Crystal & Space group & Case & Method & Remark & Result & measured \\
\hline
Sc₂O₃ (scandium oxide) & C2/m, #12 & at 4 GPa & rigid-ion Morse (force field) & - & ΔH relative to R-3c 95.51 meV atom⁻¹ & - \\
chalcopyrite CdGeAs2 & I-42d & +0.75% biaxial strain in the (001) plane & LDA & - & lowest optical phonon frequency at Γ (imaginary shown as negative) 44.71 1/cm & - \\
cubic diamond (carbon) & - & +3% biaxial strain in the (001) plane, other dimensions held & r2SCAN+D3(BJ)-ATM & - & strain-induced change in total energy 36.85 meV atom⁻¹; mean in-plane normal stress in the tension-positive convention 32.96 GPa & - \\
NiPd₂PtSi₄ & Pm, #6 & - & r²SCAN & doubtful: it includes the strain energy of another functional's geometry & enthalpy of formation -0.5 eV per atom & - \\
ZnSn₅O₆ & P4mm, #99 & - & LDA & - & direction-averaged hole mass mh (harmonic mean) 1.250 mₑ & - \\
L12 Pd₃Sn & - & - & BLYP & - & atomic volume 18 Å3/atom & volume = 15.71 Å³/atom (diffraction) \\
Nb & Im-3m & - & revPBE & - & bulk modulus B 165 GPa & bulk modulus = 171 GPa (isothermal, diamond anvil cell XRD) \\
Ge₂CO₆ & C222, #21 & - & GGA-PBEsol & without LO-TO splitting & highest phonon wavenumber at q = 0 (without LO–TO splitting) 1147 1/cm & - \\
InAl₃ & I4/mmm, #139 & - & GGA-PBE & - & total density of states (TDOS) at EF 0.449 states/eV per atom; average Fermi velocity 14.14 10⁵ m/s & - \\
SnGeSi₄ & P-1, #2 & -0.5% uniaxial strain along [010] & GGA-PBEsol & - & maximum distance from Ge to its first-shell neighbors 2.634 Å; average lateral strain 0.114 % & - \\
InGa3S4 & P3m1 & - & PBE+D3(BJ) & - & enthalpy of formation -0.7 eV per atom & - \\
SnGeS4 & P-3m1 & - & HSEsol & - & calculated VBM–CBM gap 1.2 eV & - \\